DFT results

| Formula | Symmetry | Case | experiment | Theory | Remark | Result |
|---|---|---|---|---|---|---|
| VNiSi | Imma | - | - | HISS | - | electronic density of states near the Fermi level (within about 0.2 eV) 0.450 states/eV per atom |
| A15 V3Si | Pm-3n | +1.6% uniaxial strain along [111], other dimensions held | - | DFT-HSE06 | - | electronic density of states near the Fermi level (within about 0.2 eV) 1.059 states/eV per atom; energy difference ΔE with respect to the unstrained lattice 3.290 meV/atom; applied uniaxial stress (σ > 0 for tension) 4.895 GPa |
| ScAg2Al3 | P6/mmm | on the lattice of ScCu2Al3 | - | HSE03 | - | electronic density of states near the Fermi level (within about 0.2 eV) 0.237 states/eV per atom |
| MgGaAlSeS2Te | P1 | - | - | DFT-r2SCAN | - | highest phonon frequency at q = 0 for the cell used in the calculation 431.6 cm^-1; mixing enthalpy with respect to P1 MgGaAlSe₃Te and P1 MgGaAlS₃Te 1.961 meV/atom |
| velikite (SnHgCu₂S₄) | - | - | - | DFT-r2SCAN | without LO-TO splitting | ω_max(Γ) 343 cm^-1 |
| MgHg₄S₅ | R3̄m, No. 166 | - | - | DFT-HSE06 | - | theoretical band gap 0.00 eV |
| ZrGaAl2 | I4/mmm | - | - | DFT-HSE06 | - | ΔHf -0.55 eV per atom |
| ScZrSi2As2 | P4mm | - | - | DFT-HSE06 | - | ΔHf -0.72 eV per atom |
| Pd3Cu2Ge | Cmmm | -3% uniaxial strain along [010], other dimensions held | - | DFT-HSE06 | - | electronic density of states near the Fermi level (within about 0.2 eV) 0.195 states/eV per atom; energy difference ΔE with respect to the unstrained lattice 9.222 meV/atom; applied uniaxial stress (σ > 0 for tension) -7.281 GPa |
| VNb2TaC4 | Pmmm | - | - | r²SCAN-L | - | theoretical band gap 0.00 eV |
| GaInBP₃ | P3m1, No. 156 | - | - | AM05 | - | volume per atom 18.9 Å^3/atom |
| L12 Rh₃Ta | Pm3̄m, No. 221 | +2.4% uniaxial strain parallel to [001] | unstrained Rh3Ta (Pm-3m): volume = 14.38 Å³/atom (diffraction) | PET-OMAD-S (machine-learned potential) | - | volume per atom 14.3 Å^3/atom |
| VTaCN | P6₃mc, No. 186 | - | - | MACE-MPA-0 (machine-learned potential) | - | volume per atom 10.1 Å^3/atom |
| Al₃InP₂As₂ | R3m, No. 160 | +2% biaxial strain parallel to (0001) | - | DFT-PBEsol | without LO-TO splitting | ω_max(Γ) 437 cm^-1 |
| GaSc₂N₃ | P3̄m1, No. 164 | -1% biaxial strain parallel to (0001) | - | PBE0-1/3 | - | theoretical band gap 3.22 eV |
| SrN₃F | P2₁/m, No. 11 | - | - | PET-MAD-S 1.6+D3(BJ) (machine-learned potential) | - | polycrystalline shear modulus in the Voigt-Reuss-Hill approximation 19.38 GPa; VRH Young's modulus 49.38 GPa; VRH Poisson's ratio 0.274; longitudinal sound velocity vl (polycrystalline) 4.246 km/s; aggregate shear-wave velocity VS 2.368 km/s; Debye characteristic temperature from elastic data 323.5 K |
| ZrBi₂BaO₆ | R3̄, No. 148 | - | - | DFT-HSE06 | - | theoretical band gap 3.90 eV |
| NaK₃N₄Br₂ | Cm, No. 8 | in the unit cell of K₃NaN₄Cl₂ | - | DFT-r2SCAN | without LO-TO splitting | ω_max(Γ) 1934 cm^-1 |
| Al₇Ag | C2/m, No. 12 | in the unit cell of CuAl₇ | - | DFT-HSE06 | - | electronic density of states near the Fermi level (within about 0.2 eV) 0.297 states/eV per atom |
| InGaB2N4 | I-42m | -0.8% biaxial strain in the (110) plane | - | vdW-DF2 | - | energy difference ΔE with respect to the unstrained lattice 1.941 meV/atom; mean biaxial stress (tension positive) -3.765 GPa |
| Mn₂NbHf | P4/mmm, No. 123 | - | - | DFT-PBEsol | without LO-TO splitting | ω_max(Γ) 268 cm^-1 |
| TlYSSe | P6̄m2, No. 187 | -1.2% uniaxial strain parallel to [0001] | - | LC-ωPBE | - | theoretical Eg (direct) 7.351 eV; energy difference ΔE with respect to the unstrained lattice 0.911 meV/atom; applied uniaxial stress (σ > 0 for tension) -0.882 GPa |
| CdI2-type VTe₂ | - | -4.5% biaxial strain parallel to (0001) | - | DFT (LDA) | without LO-TO splitting | ω_max(Γ) 332 cm^-1 |
| Zn₂KRbP₂ | P3̄m1, No. 164 | - | - | DFT-PBEsol | - | stiffness matrix element C13 10.46 GPa; stiffness matrix element C33 53.96 GPa; stiffness matrix element C44 17.40 GPa; VRH Poisson's ratio 0.215; longitudinal sound velocity vl (polycrystalline) 4.674 km/s; aggregate shear-wave velocity VS 2.815 km/s |
| Ge₄Sn₂SiC | Pm, No. 6 | - | - | DFT-r2SCAN | - | D_calc 5.359 g cm⁻³; average nearest-neighbor distance 2.289 angstrom; cell length a 6.899 angstrom; unit-cell edge length b 3.898 angstrom; c-axis lattice parameter 6.950 angstrom; cell angle beta (conventional cell) 109.6 deg |
| Heusler AlCo₂Ti | Fm3̄m, No. 225 | -1% uniaxial strain parallel to [110] | unstrained AlCo2Ti (L2_1, Fm-3m): saturation moment per atom = 0.175 μB | vdW-DF-cx | - | total magnetic moment per atom 0.23 μB per atom |
| Co₁₀SiGe | Imm2, No. 44 | - | - | DFT-PBEsol | doubtful: it relaxed to a cell whose proportions differ from the given one's by over 8% | total magnetic moment per atom 1.07 μB per atom |
| AlMnW | I4mm, No. 107 | in the unit cell of CrMnAl | - | HISS | - | theoretical band gap 0.00 eV |
| ZnMg₃Te₄ | Cm, No. 8 | - | - | DFT-PBEsol | - | volume per atom 32.0 Å^3/atom |
| Cu₁₀RhPt | C2/m, No. 12 | - | - | SevenNet-l3i5 (machine-learned potential) | - | aggregate shear-wave velocity VS 2.081 km/s; Debye characteristic temperature from elastic data 301.7 K |
| ZnHgTe2 | P-4m2 | - | - | Stillinger-Weber (force field) | - | volume per atom 30.9 Å^3/atom |
| Ga₅PAs₃Sb | Imm2, No. 44 | - | - | DFT-HSE06 | - | theoretical band gap 1.16 eV |